Calculated properties

## AlTiO3 [R-3, rhombohedral], +1% biaxial strain in the (0001) plane, other dimensions held
r²SCAN results
min. optical phonon freq. at Γ (imag. as negative): -613.8 1/cm

## CdZn2Sc3 [P4/mmm, tetragonal], on the lattice of Sc3Zn2In
GGA-PBEsol results
room-temperature resistivity: 34.7 μΩ-cm

## IrNiSi2 [Pmc21]
r2SCAN+SOC results
volume per atom: 13.1 A^3/atom

## chalcopyrite MgSiAs2 [I-42d, tetragonal], at 1 GPa
r²SCAN results
lattice parameter along the a axis: 5.894 Å
lattice parameter c: 10.61 Å
crystallographic density Dx: 3.643 g/cm3
average nearest-neighbor distance: 2.413 Å
shortest bond length from Si to its first coordination sphere: 2.349 Å
distance from Si to its farthest first-shell neighbor: 2.349 Å
expt.: MgSiAs2 (I-42d) at ambient pressure: a = 5.908, c = 10.6 Å

## NiCuAl [Imma]
GGA-PBEsol results
density of states within about 0.2 eV of the Fermi energy: 0.483 states/eV per atom
polycrystalline shear modulus in the Voigt-Reuss-Hill approximation: 69.80 GPa
modulus of elasticity (Hill average): 181.2 GPa
Poisson's ratio (Voigt–Reuss–Hill average): 0.298
aggregate compressional wave velocity VP: 6.014 km s⁻¹
isotropic aggregate VS: 3.227 km s⁻¹

## WVGe2Si2 [P4mm, tetragonal]
PET-OMAD-S (machine-learned potential) results
formation energy from the elements: -0.30 eV/atom

## AgZn2Nb [P4/mmm, tetragonal], on the lattice of NbAu2Ag
WC results
density of states within about 0.2 eV of the Fermi energy: 0.439 states/eV per atom
average vF: 5.566 10⁵ m/s

## CaSc2Ir3 [P4/mmm]
vdW-DF results
volume per atom: 18.4 A^3/atom

## Ag4Sc3Y [Im-3m, cubic]
GGA-PBEsol results
density of states within about 0.4 eV of the Fermi energy: 0.969 states/eV per atom
polycrystalline shear modulus in the Voigt-Reuss-Hill approximation: 32.22 GPa
modulus of elasticity (Hill average): 85.99 GPa
highest Gamma-point phonon wavenumber of the calculated cell: 195.6 1/cm
enthalpy of mixing ΔH_mix from the Pm-3m end members YAg and ScAg: 17.92 meV atom⁻¹
Poisson's ratio (Voigt–Reuss–Hill average): 0.334

## SnAlS2 [I4/mcm, tetragonal]
TM results
volume per atom: 22.9 A^3/atom

## IrRhMo2 [Pmmm, orthorhombic]
LDA results
remark: doubtful: it includes the strain energy of another functional's geometry
formation energy from the elements: -0.26 eV/atom

## ZnCu2Zr [Fm-3m, cubic]
optB88-vdW results
volume per atom: 15.0 A^3/atom
expt.: volume = 14.75 Å³/atom (diffraction)